Computed values

1. NbAs (niobium monoarsenide) (space group I41md, #109), -2% (110) biaxial strain: vdW-DF3-opt2 mean atomic volume 16.9 Å³/atom; vs experiment: unstrained NbAs (I41md): volume = 17.39 Å³/atom (diffraction)
2. Rh2CuAl (space group P4/mmm): r2SCAN crystallographic density Dx 9.519 g/cc, average nearest-neighbor distance ⟨dNN⟩ 2.561 Å, a 4.178 Å, c-axis length 2.961 Å, Rh-site bond length averaged over the 12 nearest neighbours 2.692 Å
3. tantalum molybdenum arsenide TaMoAs2 (space group Imm2, #44), -2% (100) biaxial strain: SCAN+rVV10 mean atomic volume 16.0 Å³/atom
4. Hf-Ru-Cu compound Hf2RuCu (space group Fm-3m, #225), [110] axis strained uniaxially by +1.6%: r2SCAN+SOC mean atomic volume 16.9 Å³/atom
5. NaAlS2 (space group I-42d), on the lattice of AgAlS2: DD-PBE0 computed lowest direct band-gap energy E_dir 5.986 eV
6. scandium aluminum nitride Sc2AlN3 (space group C2/m, #12): PET-OMAD-S (machine-learned potential) (remark: without LO-TO splitting) highest optical phonon frequency at Γ 744 cm⁻¹
7. SnCGeSi5 (space group Pmm2, #25), +2.25% shear, axes [001] and [010]: HSE06 computed Eg 0.00 eV
8. h-magnesium monoxide: r2SCAN+D4 computed Eg 4.16 eV; vs experiment: MgO (Fm-3m): band gap = 7.8 eV (direct)
9. Ti3SSe3Te2 (space group P3m1, #156): r2SCAN+D3(BJ) formation energy per atom -1.19 eV/atom
10. AuS (space group C2/m): B3PW91 computed Eg 1.77 eV
11. PbC2O4 (lead(II) oxalate) (space group C2/c, #15): r2SCAN+rVV10 formation energy per atom -1.34 eV/atom; vs experiment: PbC2O4 (P-1): formation enthalpy = -851.4 kJ/mol (298 K)
12. LiYCl4 (space group C2/m), +1% uniaxial strain along [010]: HSE06+D3 computed lowest direct band-gap energy E_dir 5.378 eV, elastic strain energy 0.213 meV/atom, uniaxial stress (+ tensile, − compressive) 0.474 GPa
13. SrSnS2 (space group R-3m), on the lattice of SrPbS2: HSE06 computed lowest direct band-gap energy E_dir 1.953 eV
14. CaHfN2 (space group I-42d): r2SCAN mean atomic volume 16.4 Å³/atom
15. Sr2BaBN3 (space group P4/mmm, #123): r2SCAN mean atomic volume 19.1 Å³/atom
16. lithium scandium tantalum oxide LiSc2TaO6 (space group R3, #146), +0.75% (0001) biaxial strain: MACE-MPA-0 (machine-learned potential) mean atomic volume 12.0 Å³/atom